DFT results

1. CoRuSc4 (#97), under 8 GPa: r2SCAN+SOC N(E) within ~0.2 eV of E_F 0.890 states/eV per atom
2. W2Pt2AgAu (Imma): OFR2 computed energy gap 0.00 eV
3. Hf6AlGaN2 (Amm2): BEEF-vdW atomic volume 16.7 Å³/atom
4. NiRe5 (#123): DFT (PBEsol) heat of formation 0.11 eV atom⁻¹
5. Co5PdAl6 (Cmmm): DFT (PBEsol) 589 nm reflectivity 46.86 %, refractive index at a wavelength of 589 nm 2.495, absorption index k at 589 nm 2.562, refractive index at a wavelength of 193 nm 2.159, absorption index k at 193 nm 2.361
6. NiCrY2Ge4 (#38): DFT (r2SCAN) (remark: not the ground state) N(E) within ~0.2 eV of E_F 0.373 states/eV per atom, spin polarization near the Fermi level -4.02 %, maximum site-projected spin moment 3.339 Bohr magnetons
7. IrSi4O10 (#130): r2SCAN+D3(BJ) heat of formation -2.42 eV atom⁻¹
8. Y6SiC2I6 (#12): SevenNet-l3i5+D3(BJ) (machine-learned potential) heat of formation -1.26 eV atom⁻¹
9. BaAuAg (C2/m), -1.5% uniaxial strain along [100]: MACE-MPA-0 (machine-learned potential) atomic volume 29.8 Å³/atom
10. In2Sc2Al3N7 (#139), biaxially strained by -1.5% in the (001) plane: DFT (r2SCAN) hole effective mass (harmonic mean over directions) 0.516 m₀, strain energy 6.152 meV per atom, average in-plane normal stress (+ tensile, − compressive) -6.167 GPa
11. FeSbSe (P21/c): DFT (r2SCAN) hole effective mass (harmonic mean over directions) 0.915 m₀
12. TiSiC2 (#26): DFT (PBEsol) atomic volume 11.1 Å³/atom
13. Co3Mo (#187): PET-OMat-S (machine-learned potential) atomic volume 12.1 Å³/atom [measured: Co3Mo (P63/mmc): volume 11.69 Å³/atom (diffraction)]
14. SnPbAg2O4 (#187), under 12 GPa: DFT (r2SCAN) atomic volume 15.1 Å³/atom
15. SnAlAuSe4 (#82): MACE-MPA-0 (machine-learned potential) atomic volume 27.4 Å³/atom
16. BaNa2SiSe4 (#121): HSE12s computed direct band gap 3.203 eV